Calculated properties

Task: estimate the r²SCAN result for Ba₄SbICl₄ (space group Cm).
Answer: volume 39 Å³/atom

Task: estimate the rMS-RPBEl result for MoNi2Zn (space group P4/mmm).
Answer: volume 12 Å³/atom

Task: estimate the PBEsol result for CoRuMoSi₃ (space group Pmm2).
Answer: volume 14 Å³/atom

Task: estimate the LDA result for Al₂CuMo (space group P4/mmm).
Answer: volume 13 Å³/atom

Task: estimate the PBEsol result for LaSbO₄ (space group I4₁/a).
Answer: volume 14 Å³/atom

Task: estimate the SG4 result for Sn₂InNi₃ (space group P6/mmm) (-1.5% isotropic strain within the (0001) plane).
Answer: volume 16 Å³/atom

Task: estimate the optB86b-vdW result for ordered NaCaAs₀.₂₅P₀.₇₅ (space group P4̄3m).
Answer: volume 26 Å³/atom

Q: What does HSE06 give for Ag₂SrSe₂ (space group P3̄m1)?
A: The volume is 25 Å³/atom.

Q: What does PET-OMat-S (machine-learned potential) give for Na3Sr3AsSb2 (space group P-62m) (at 4.5 GPa)?
A: The volume is 28 Å³/atom.

Q: What does r²SCAN give for CdCa₂O₃ (space group P3̄m1)?
A: The volume is 14 Å³/atom.

Q: What does HSE06+D3 give for LiI (space group P3̄m1)?
A: The volume is 33 Å³/atom.
Measurements on LiI (Fm-3m) find a volume of 27.00 Å³/atom (diffraction).

Task: estimate the GFN1-xTB (tight binding) result for wurtzite GaAs (space group P63mc).
Answer: volume 24 Å³/atom
In the lab, GaAs (F-43m) shows a volume of 22.59 Å³/atom (diffraction).